At the DFT (PBEsol) level, Ge1 O8 Si3 (space group C2) shows a heat of formation of -2.57 eV per atom.

At the optB88-vdW level, Br1 Hg1 (space group I4/mmm) (ε_[100] = +0.8%, uniaxial) shows an electron band mass of 0.34 m0.

According to HSE06@PBE, a sheet of WRe2S3Se3 (-1% biaxial strain in its plane) has a calculated smallest direct gap of 0.928 eV.

At the r2SCAN meta-GGA level, Hf2 Nb1 O9 Sr3 (space group P4/mmm) (remark: doubtful) shows a D(E) averaged from about 0.4 eV below to about 0.4 eV above EF of 0.152 states/eV per atom.

At the DFT-LDA level, Ge1 Ni2 Si1 (space group P21/m) shows a D(E) averaged from about 0.2 eV below to about 0.2 eV above EF of 0.292 states/eV per atom.

According to r2SCAN meta-GGA, Ga1 In1 P2 (space group P3m1) (remark: doubtful: it includes the strain energy of another functional's geometry) has a heat of formation of -0.40 eV per atom.

According to DFT (PBEsol), Ag2 Al5 Ni1 (space group Pmm2) (-1.2% (001) biaxial strain) has a distance from Ag to its farthest first-shell neighbor of 2.952 Å and an ε⊥ (normal to the (001) plane) of 1.665 %.

According to r2SCAN meta-GGA, Cs1 F6 Rb2 Sc1 (space group I4/m) (-2.4% (110) biaxial strain) has a lattice parameter c of 9.472 Å, a ρ_calc of 3.843 g/cm^3, a ⟨dNN⟩ of 2.245 Å, a smallest first-neighbour distance of rubidium of 2.797 Å, a distance from Rb to its farthest first-shell neighbor of 2.839 Å and an ε⊥ (normal to the (110) plane) of 2.595 %.

According to DFT (PBEsol), Nb1 Si4 Ti2 V1 (space group Pmmm) (+3% (001) biaxial strain) has a D(E) averaged from about 0.2 eV below to about 0.2 eV above EF of 0.594 states/eV per atom, an energy difference ΔE with respect to the unstrained lattice of 13.11 meV/atom and a ⟨σ∥⟩ (tension positive) of 4.907 GPa.

At the DFT (PBE) level, Re2S3Te (space group P3m1) shows a D(E) averaged from about 0.2 eV below to about 0.2 eV above EF of 0.667 states/eV per atom, a spin polarization ratio near the Fermi energy of 22.25 % and a largest atomic spin magnetic moment of 0.503 μB.

According to DFT (PBE), In4AsN3 (space group P-43m) (-1.5% uniaxial strain along [001]) has a ρ_calc of 6.355 g/cm^3, a ⟨dNN⟩ of 2.275 Å, a smallest first-neighbour distance of arsenic of 2.515 Å, a distance from As to its farthest first-shell neighbor of 2.515 Å and a mean transverse normal strain of 0.567 %.

At the PET-OMat-S (machine-learned potential) level, Cu1 Pt1 W2 (space group Pmm2) shows a heat of formation of 0.04 eV per atom.

According to DFT (PBEsol), In3Sn (space group C2/m) has a volume per atom of 25.9 Å³/atom.

At the DFT (PBEsol) level, MnP-type NiSi (space group Pnma) (+1.6% (001) biaxial strain) shows a distance from Si to its farthest first-shell neighbor of 2.707 Å and an ε⊥ (normal to the (001) plane) of -1.718 %.

According to DFT (PBE), Ge1 Pt1 Ru1 Si1 (space group Pm) (remark: doubtful) has a D(E) averaged from about 0.2 eV below to about 0.2 eV above EF of 0.148 states/eV per atom.

According to DFT (PBEsol), MgZnSSe (space group P3m1) (-0.8% uniaxial strain along [0001]) has a lattice parameter a of 3.991 Å, a lattice parameter c of 13.00 Å, a ρ_calc of 3.716 g/cm^3, a ⟨dNN⟩ of 2.395 Å, a smallest first-neighbour distance of selenium of 2.446 Å and a distance from Se to its farthest first-shell neighbor of 2.568 Å.

According to DFT (PBEsol), orthorhombic perovskite RbNbO3 (remark: without LO-TO splitting) has a highest optical phonon frequency at Γ of 593 cm⁻¹.

According to PET-OMAD-S (machine-learned potential), Cd2 S1 Te3 Zn2 (space group Cm) has a volume per atom of 28.5 Å³/atom.

At the DFT-LDA level, WCrP2I2 (space group P-6m2) shows a D(E) averaged from about 0.2 eV below to about 0.2 eV above EF of 0.546 states/eV per atom.

According to B3LYP, B1 Ga1 P2 (space group P-4m2) (-2% (001) biaxial strain) has a calculated smallest direct gap of 2.156 eV.

According to DFT (PBE), O4 Sb1 V1 (space group I-4m2) (lattice fixed to that of SbTaO4) (remark: doubtful) has a D(E) averaged from about 0.2 eV below to about 0.2 eV above EF of 0.124 states/eV per atom.

According to rev-vdW-DF2, In4 Se3 (space group R-3m) has a ρ_calc of 6.209 g/cm^3, a ⟨dNN⟩ of 2.902 Å, a lattice parameter a of 4.138 Å, a lattice parameter c of 37.67 Å and an average distance from the In site to its 6 nearest neighbors of 3.016 Å.

According to DFT-LDA, antifluorite K2Te (+0.5% (110) biaxial strain) has a calculated smallest direct gap of 1.927 eV.

At the PET-OMAD-S (machine-learned potential) level, Mo1 N2 Ti1 (space group P4/mmm) shows a lowest q = 0 optical phonon frequency ν_opt (minus sign if imaginary) of -265.3 cm⁻¹.

At the DFT (PBEsol) level, B1 N2 Sc1 (space group R3m) shows an electron band mass of 1.27 m0.

At the r2SCAN+rVV10 level, F3 N3 Pb2 Zr2 (space group Pmmm) shows a volume per atom of 14.9 Å³/atom.

According to RPBE, BaCa2PbO (space group P4/mmm) has a heat of formation of -1.29 eV per atom.

At the r2SCAN meta-GGA level, Mn (space group Im-3m) (remark: not the ground state) shows a volume per atom of 10.8 Å³/atom. In the lab, Mn (I-43m) shows a volume of 12.20 Å³/atom (diffraction).

According to DFT-LDA, Co7 Mn1 (space group Pmm2) (remark: doubtful) has a D(E) averaged from about 0.2 eV below to about 0.2 eV above EF of 1.206 states/eV per atom, a spin polarization ratio near the Fermi energy of -16.07 % and a largest atomic spin magnetic moment of 1.561 μB.

According to DFT (PBEsol), S1 Sn1 (space group Pnma) (-2.4% equibiaxial strain in (010), other strain components zero) (remark: doubtful) has a mean high-frequency relative permittivity of 23.25 and a directionally averaged long-wavelength refractive index of 4.822. In the lab, S1 Sn1 (Pnma) shows a refractive index of 3.6 (single crystal, doped, infrared reflectivity). In the lab, unstrained S1 Sn1 (Pnma) shows an electronic permittivity of 14 (single crystal, along c, 300 K, oscillator fit to polarised far-infrared reflectivity).

According to MACE-MPA-0 (machine-learned potential), Cl1 I1 Na6 O2 (space group P4/mmm) (remark: without LO-TO splitting) has a highest optical phonon frequency at Γ of 327 cm⁻¹.

At the DFT (PBE) level, rutile NiF2 shows a shear modulus (VRH average) of 40.60 GPa, an isotropic Young's modulus in the Voigt–Reuss–Hill (VRH) scheme of 108.2 GPa, a largest atomic spin magnetic moment of 1.608 μB, a Poisson's ratio (Hill) of 0.333 and an aggregate compressional wave velocity VP of 5.902 km s⁻¹. Experimentally, it has a shear modulus of 45.9 GPa, an ordered moment of 2 μB (rutile, for Ni), a Poisson's ratio of 0.331 (rutile, 300 K, Hill average from single-crystal elastic constants, ultrasonic pulse) and a longitudinal speed of sound of 6.147 km/s (rutile, 300 K, isotropic Hill average from single-crystal elastic constants, ultrasonic pulse).